r2SCAN meta-GGA predicts that KFeTe<sub>2</sub>O<sub>6</sub> [P6<sub>3</sub>mc] has a total magnetic moment per atom of 0.50 μ_B/atom. DFT-LDA gives NaDyS<sub>2</sub> [R-3m] a total magnetic moment per atom of 1.25 μ_B/atom. GGA-PBE gives TiMoCo4 [F-43m] a total magnetic moment per atom of 0.20 μ_B/atom. LAK gives MnFe<sub>3</sub>Pt<sub>2</sub>Pd<sub>2</sub> [Pmmm] a total magnetic moment per atom of 1.84 μ_B/atom. r2SCAN meta-GGA gives CaFe2Ta2O9 [Cmc21] a total magnetic moment per atom of 0.00 μ_B/atom. In the lab, MnFeCoAl (F-43m) shows a saturation moment per atom of 0.775 μB (5 K, SQUID magnetometry). RPBE predicts that MnFeCoAl [F-43m] has a total magnetic moment per atom of 0.75 μ_B/atom. LDA (VWN) gives MnFe<sub>2</sub>Pt<sub>9</sub> [P4/mmm] a total magnetic moment per atom of 1.05 μ_B/atom. As measured, CoV2O4 (spinel, Fd-3m) has a saturation moment per atom of 0.19 μB (4.2 K). PBE+U predicts that tetragonal spinel CoV<sub>2</sub>O<sub>4</sub> has a total magnetic moment per atom of 0.00 μ_B/atom. PW91 predicts that Fe<sub>3</sub>Co<sub>2</sub>Ni [P4/mmm] has a total magnetic moment per atom of 2.08 μ_B/atom. PBE+U predicts that Bi<sub>2</sub>Ti<sub>2</sub>V<sub>2</sub>O<sub>11</sub> [P1] has a total magnetic moment per atom of 0.12 μ_B/atom. optB86b-vdW predicts that BaMnSb<sub>2</sub> [I4/mmm] has a total magnetic moment per atom of 0.00 μ_B/atom. vdW-DF predicts that CrCo<sub>3</sub> [R-3m] has a total magnetic moment per atom of 0.86 μ_B/atom. vdW-DF-C09 gives Mn3CuAu2Sn2 [Amm2] (+2% uniaxial strain along [100]) a total magnetic moment per atom of 1.22 μ_B/atom. Experiment gives AgP2VSe6 (C2) a saturation moment per atom of 0.15 μB (isothermal magnetization). DFT-LDA predicts that AgP<sub>2</sub>VSe<sub>6</sub> [C2] has a total magnetic moment per atom of 0.20 μ_B/atom. HSE06 hybrid DFT predicts that LiCrS2 [C2/m] (+1.6% biaxial strain in the (001) plane, other dimensions held) has a total magnetic moment per atom of 0.00 μ_B/atom. Measurements on Co (Fm-3m) find a saturation moment per atom of 1.7 μB (close-packed cubic). DFT-LDA predicts that Co (cobalt metal) [Fm-3m] has a total magnetic moment per atom of 1.54 μ_B/atom.